monoclinic BiVAs2Cl2 (Pm) by r²SCAN+rVV10 => mean density of states in a window of roughly ±0.2 eV centred on EF 0.216 states/eV per atom, spin polarization P close to the Fermi level -39.86 %, maximum local spin moment 2.011 μ_B
monoclinic VWN (vanadium tungsten nitride) (Cm) by DFT-LDA => mean density of states in a window of roughly ±0.2 eV centred on EF 0.741 states/eV per atom
rock-salt HfN (Fm-3m) by DFT (PBE) => mean density of states in a window of roughly ±0.2 eV centred on EF 0.307 states/eV per atom, average Fermi velocity 10.73 10⁵ m/s, Hill shear modulus 164.0 GPa, E_Hill 409.0 GPa, single-crystal elastic constant C11 586.7 GPa, single-crystal elastic constant C12 111.4 GPa [expt.: shear modulus = 141 GPa (isotropic average), Young's modulus = 420 GPa (ceramic, 298 K, stoichiometric, porosity unknown), C11 = 679 GPa (rock salt), C12 = 119 GPa (295 K, neutron scattering)]
Ba2RuTiO6 (P4/mmm) by r2SCAN meta-GGA => mean density of states in a window of roughly ±0.2 eV centred on EF 0.144 states/eV per atom
trigonal ZrMoN2 (zirconium molybdenum nitride) (P-3m1), +2% uniaxial strain along [1-100], other dimensions held by DFT-LDA => mean density of states in a window of roughly ±0.2 eV centred on EF 0.338 states/eV per atom, average Fermi velocity 3.450 10⁵ m/s, energy difference ΔE with respect to the unstrained lattice 6.425 meV per atom, uniaxial normal stress (compression negative) 9.455 GPa
cubic MoGe (molybdenum germanide) (P2_13), on the lattice of RuGe by DFT (PBEsol) => mean density of states in a window of roughly ±0.2 eV centred on EF 0.674 states/eV per atom
trigonal In2NP (P3m1) by DFT (PBE) => mean density of states in a window of roughly ±0.2 eV centred on EF 0.125 states/eV per atom
D023 ZrAl3, at 2.5 GPa by DFT-LDA => mean density of states in a window of roughly ±0.2 eV centred on EF 0.259 states/eV per atom
cubic Fe-Co-Ni compound FeCoNi2 (Fm-3m) by DFT (PBE) => mean density of states in a window of roughly ±0.2 eV centred on EF 1.710 states/eV per atom, average Fermi velocity 1.994 10⁵ m/s, spin polarization P close to the Fermi level -81.45 %, maximum local spin moment 2.700 μ_B
hexagonal WC, -3% biaxial strain in the (0001) plane by DFT (PBE) => mean density of states in a window of roughly ±0.2 eV centred on EF 0.127 states/eV per atom, energy difference ΔE with respect to the unstrained lattice 55.92 meV per atom, ⟨σ∥⟩ (tension positive) -29.83 GPa
trigonal VSnSe4 (vanadium tin selenide) (P3m1), -2% biaxial strain in the (0001) plane by PBE+D3(BJ) => mean density of states in a window of roughly ±0.2 eV centred on EF 0.371 states/eV per atom, spin polarization P close to the Fermi level 65.81 %, maximum local spin moment 1.231 μ_B, energy difference ΔE with respect to the unstrained lattice 6.729 meV per atom, ⟨σ∥⟩ (tension positive) -2.439 GPa
orthorhombic IrPdSi2 (iridium palladium silicide) (Pmn2_1) by DFT-LDA => mean density of states in a window of roughly ±0.2 eV centred on EF 0.185 states/eV per atom
orthorhombic Ta3Mn3Sb2 (tantalum manganese antimonide) (Pmm2) by WC => mean density of states in a window of roughly ±0.2 eV centred on EF 0.651 states/eV per atom, spin polarization P close to the Fermi level 30.79 %, maximum local spin moment 2.518 μ_B
orthorhombic ordered Ta0.25Nb0.75N (Imm2), +1.2% biaxial strain in the (001) plane by DFT (PBEsol) => mean density of states in a window of roughly ±0.2 eV centred on EF 0.198 states/eV per atom, energy difference ΔE with respect to the unstrained lattice 6.366 meV per atom, ⟨σ∥⟩ (tension positive) 8.133 GPa
orthorhombic MoVC2 (molybdenum vanadium carbide) (Pmma) by DFT (PBE) => mean density of states in a window of roughly ±0.2 eV centred on EF 0.627 states/eV per atom
trigonal Ga2Al2N3As (P3m1) by PBEsol+D3 => mean density of states in a window of roughly ±0.2 eV centred on EF 0.189 states/eV per atom
monoclinic Pd-Ag-Cu-Sn compound PdAg2Cu3Sn2 (Pm), +1.5% shear strain between [010] and [001] by LDA (VWN) => mean density of states in a window of roughly ±0.2 eV centred on EF 0.303 states/eV per atom
orthorhombic CaCuOS (Pmmm) by DFT-LDA (remark: doubtful) => mean density of states in a window of roughly ±0.2 eV centred on EF 0.257 states/eV per atom
1T-PtSe2 (P-3m1), +1% biaxial strain in the (0001) plane by DFT-LDA => mean density of states in a window of roughly ±0.2 eV centred on EF 0.251 states/eV per atom, average Fermi velocity 4.916 10⁵ m/s
tetragonal Li5ZrNAs2 (P4/mmm) by TPSS => mean density of states in a window of roughly ±0.2 eV centred on EF 0.097 states/eV per atom
rhombohedral ScSbSeTe2 (R3m) by DFT-LDA => mean density of states in a window of roughly ±0.2 eV centred on EF 0.021 states/eV per atom, Hill shear modulus 29.09 GPa, E_Hill 72.03 GPa, single-crystal elastic constant C11 90.37 GPa, single-crystal elastic constant C12 25.21 GPa, single-crystal elastic constant C13 28.18 GPa
hexagonal CdHgSbF (P-6m2) by PBE+D3(BJ) => mean density of states in a window of roughly ±0.2 eV centred on EF 0.191 states/eV per atom, average Fermi velocity 6.014 10⁵ m/s
tetragonal Nb-Pt-Co compound Nb2Pt3Co3 (P-4m2) by r2SCAN meta-GGA => mean density of states in a window of roughly ±0.2 eV centred on EF 0.509 states/eV per atom, spin polarization P close to the Fermi level -17.12 %, maximum local spin moment 1.037 μ_B
monoclinic Pd3PtGe2Si2 (Pm) by AM05 => mean density of states in a window of roughly ±0.2 eV centred on EF 0.290 states/eV per atom
rhombohedral Y-Hg compound YHg (R-3m) by DFT (PBEsol) => mean density of states in a window of roughly ±0.2 eV centred on EF 0.867 states/eV per atom, average Fermi velocity 4.993 10⁵ m/s, Hill shear modulus 23.58 GPa, E_Hill 62.74 GPa, energy per atom referenced to the CsCl-type structure 169.2 meV per atom, Poisson's ratio (Voigt–Reuss–Hill average) 0.330
BaSrCr2O6 (Fm-3m), +2% biaxial strain in the (001) plane by DFT (PBE) => mean density of states in a window of roughly ±0.2 eV centred on EF 0.744 states/eV per atom
alpha-Zr (P6_3/mmc) by DFT (PBEsol) => mean density of states in a window of roughly ±0.2 eV centred on EF 1.013 states/eV per atom, directionally averaged bare plasma frequency 4.143 eV, ab-plane unscreened plasma frequency 3.956 eV, intraband plasma frequency ωp (E ∥ c) 4.494 eV, ρ0λ averaged over transport directions 12.49 10⁻¹⁶ Ω m², ρλ perpendicular to the c-axis 14.99 10⁻¹⁶ Ω m²
orthorhombic CoNi2Ge6 (cobalt nickel germanide) (Immm) by rSCAN => mean density of states in a window of roughly ±0.2 eV centred on EF 0.319 states/eV per atom
shandite-type Ni3In2S2, -1.5% uniaxial strain along [0001] by r2SCAN meta-GGA => mean density of states in a window of roughly ±0.2 eV centred on EF 0.417 states/eV per atom
GaAlNSb (Pmc21) by DFT-LDA (remark: doubtful) => mean density of states in a window of roughly ±0.2 eV centred on EF 0.368 states/eV per atom
orthorhombic GaBAsSb (Pmm2), +1.5% uniaxial strain along [100] by r²SCAN+D4 (remark: doubtful) => mean density of states in a window of roughly ±0.2 eV centred on EF 0.033 states/eV per atom
rhombohedral W-Ni compound WNi (R-3m) by DFT-LDA => mean density of states in a window of roughly ±0.2 eV centred on EF 1.050 states/eV per atom, average Fermi velocity 4.432 10⁵ m/s